Bi₈Cu₃La₄ (space group P4̄m2), V_Cu⁰ (site 2 of 3), 30-atom cell, from the pure elements
functional: DFT-r2SCAN
formation energy: -0.22 eV

AlInPSb (space group P3m1), Sn_Sb (next to 1 Al and 3 In), 1 in 18
functional: SCAN+rVV10
calculated gap between filled and empty levels: 0.000 eV

Pd₃Ta (space group P6₃/mmc)
functional: DFT-r2SCAN
volume: 15.2 Å³/atom
measured: Pd3Ta (I4/mmm): volume 15.01 Å³/atom (diffraction)

AuLa₂(001) surface (space group Pnma), 18.8 Å film
functional: HSE03
density of states within about 0.2 eV of the Fermi level: 0.892 states/eV per atom

NbS₇SeW₃ (space group Cm), Sb_S (site 4 of 7), 1 in 14
functional: GFN1-xTB (tight binding)
density of states within about 0.4 eV of the Fermi level: 0.255 states/eV per atom

AlNaSe₂(100) surface (space group I4/mcm), 11.3 Å film
functional: DFT-HSE06
calculated smallest direct gap: 3.306 eV

RbHgTlCl6 (space group P312), (11-20) surface, 3.4 Å film
functional: DFT-HSE06
remark: doubtful: it includes the strain energy of another functional's geometry
surface energy: 0.06 J/m2

CuOPTh(100) surface (space group P4/nmm), 3.9 Å film
functional: DFT-r2SCAN
mean distance to the nearest neighbour: 2.289 Å
distance between the film's outermost nuclei: 2.462 Å
shortest distance between two atoms: 2.285 Å

Co₂Ni₃RuTa₂ (space group Amm2)
functional: DFT-HSE06
volume: 12.7 Å³/atom

Ca2BiAsO6 (space group Cmc21)
functional: DFT-r2SCAN
formation energy: -2.33 eV/atom

AsIn₂Sb (space group Cm), Hf_In (site 6 of 8), 1 in 24
functional: DFT-r2SCAN
lattice constant a: 7.763 Å
lattice constant b: 4.482 Å
lattice constant c: 29.43 Å
mean distance from the doped site to its 4 nearest neighbours: 2.775 Å
change in volume per atom: 0.199 %

Ba2CuF6 (space group Cmce), neutral F vacancy (5-fold site), 36-atom cell
functional: r2SCAN+D3(BJ)-ATM
net spin moment of the cell: 3 μB
largest spin moment on one atom: 0.732 μB

Ge₂HfTi₂(100) surface (space group P4/mbm), 10.4 Å film
functional: DFT-r2SCAN
work function: 3.97 eV

B₄Mo₃TaW₄ (space group Amm2)
functional: DFT-r2SCAN
volume: 12.4 Å³/atom

HgPo (space group Fm-3m)
functional: DFT-HSE06
calculated band gap: 0.00 eV

MgPb₃Se₆Sn₂ (space group P3m1), V_Sn⁰ (site 1 of 2), 36-atom cell
functional: PBE0
calculated widest gap near the Fermi level: 0.478 eV
calculated gap between filled and empty levels: 0.000 eV

wurtz-stannite Cu₂MgS₄Si, As_Si, 1 in 4
functional: mBJ
calculated widest gap near the Fermi level: 1.419 eV
calculated gap between filled and empty levels: 0.368 eV
measured: undoped Cu2MgS4Si (orthorhombic, Pmn21): band gap 3.2 eV

Ge₃Si₁₃ (space group Pmm2), Si_Ge⁰ (site 3 of 3), 32-atom cell
functional: DFT-PBEsol
mean outward shift of the defect site's first shell of neighbours: -0.033 Å
largest shift of a host atom: 0.035 Å

Hf₃Te₈V (space group R3̄m)
functional: r2SCAN+D3(BJ)
volume: 29.9 Å³/atom

Ta3W2Mo (space group P4/mmm)
functional: vdW-DF-cx
remark: doubtful: it includes the strain energy of another functional's geometry
formation energy: -0.13 eV/atom

C₃Hf₂NTa₂ (space group Pmmm), N_C⁰ (next to 2 Hf and 4 Ta), 32-atom cell, from the pure elements
functional: DFT-PBEsol
formation energy: -0.87 eV

At₂Cl₂Cs₂Sn(100) surface (space group I4/mmm), 11.1 Å film
functional: DFT-PBEsol
electron affinity: 2.96 eV

AlCrF₆(112̄0) surface (space group R3̄), 7.4 Å film
functional: DFT-HSE06
ionization potential: 10.11 eV

AsBa₂NZn(010) surface (space group P2₁/m), 8.3 Å film
functional: PBEsol+D3(BJ)
electron affinity: 1.38 eV